Simulation summary

rhombohedral Co3Fe2Ni3 (R-3m, #166) / EAM (force field) / volume: 11 Å3/atom
rhombohedral CoMnO3 (R-3, #148) / DFT-LDA / volume: 9 Å3/atom
tetragonal CsErSe4 (P4/nbm, #125), -0.8% uniaxial strain parallel to [001] / SevenNet-l3i5 (machine-learned potential) (remark: not the ground state) / volume: 30 Å3/atom
1T-PtS2 (P-3m1), -3.6% biaxial strain in the (0001) plane / rev-vdW-DF2 / volume: 18 Å3/atom; vs experiment: unstrained PtS2 (P-3m1): volume 18.26 Å³/atom (diffraction)
rhombohedral CGeNbSn (R3m, #160) / rev-vdW-DF2 / volume: 20 Å3/atom
tetragonal CdMg2O4Zn (P4/mmm, #123), (100) biaxial strain, ε = -1% / MACE-MPA-0 (machine-learned potential) / volume: 11 Å3/atom
orthorhombic InTl (Imma, #74) / PET-MAD-S 1.6 (machine-learned potential) / volume: 28 Å3/atom
monoclinic Hf5N8Nb3 (P2/m, #10), -1.5% uniaxial strain parallel to [100] / DFT (PBE) / volume: 11 Å3/atom